Simulation summary

crystal	symmetry	system	functional	remark	result	experiment
orthorhombic Sb2Se3	Pnma	under biaxial strain of -2% in the (100) plane	r2SCAN+D3(BJ)	-	computed smallest direct gap 1.089 eV	unstrained Sb2Se3 (orthorhombic, Pnma): smallest direct gap = 1.17 eV (298 K)
Ni4AgIn	Cmmm	-	OFR2	-	energy of formation 0.06 eV per atom	-
Li2H4O2BrI	Pmm2	-	DFT-PBEsol	-	bulk modulus 25 GPa	-
Mg4PdGa	I422	-	DFT-PBEsol	-	bulk modulus 62 GPa	-
Ga4NP2As	Pm	-	DFT-r2SCAN	-	lattice constant a 6.097 Å; lattice constant b 3.715 Å; lattice constant c 6.459 Å; density 4.879 g/cm³; mean distance to the nearest neighbour 2.176 Å; β of the conventional cell 90.34 °	-
WPtMo2S8	P-6m2	-	HISS	-	computed band gap 0.00 eV	-
Cs2CaMgI2Br4	I4/mmm	-	PBEsol+D3	doubtful: it includes the strain energy of another functional's geometry	energy of formation -2.16 eV per atom	-
ScPdSn	F-43m	-	DFT-PBEsol	-	volume 21.1 Å³ per atom	-
LiSc2O3H	Immm	-	DFT-PBEsol	-	computed smallest direct gap 2.441 eV	-
Ga3BSb4	P-4m2	-	optB88-vdW	-	volume 27.3 Å³ per atom	-
LaGd2In3	P4/mmm	-	DFT-PBEsol	-	lowest optical phonon at the zone centre (negative if imaginary) 56.66 cm⁻¹	-
Ti3PtB4	Pmmm	-	PET-OMat-S (machine-learned potential)	-	lowest optical phonon at the zone centre (negative if imaginary) 134.9 cm⁻¹	-
Zr2TaSe4Te2	P3m1	-	rVV10	without LO-TO splitting	top optical phonon 252 cm⁻¹	-
Ga4SnSb2S	I-42m	-	DFT-r2SCAN	-	hole mass (harmonic mean over directions) 0.078 m_e	-
cubic inverse perovskite Sr3SiO	-	-	DFT-r2SCAN	-	volume 25.5 Å³ per atom	Sr3SiO (Pnma): volume = 25.54 Å³/atom (diffraction)
Ba2FeO3	Immm	-	DFT-r2SCAN	-	density of states within about 0.2 eV of the Fermi level 0.111 states/eV per atom; spin polarisation near the Fermi level 60.78 %; largest spin moment on one atom 3.468 μB	-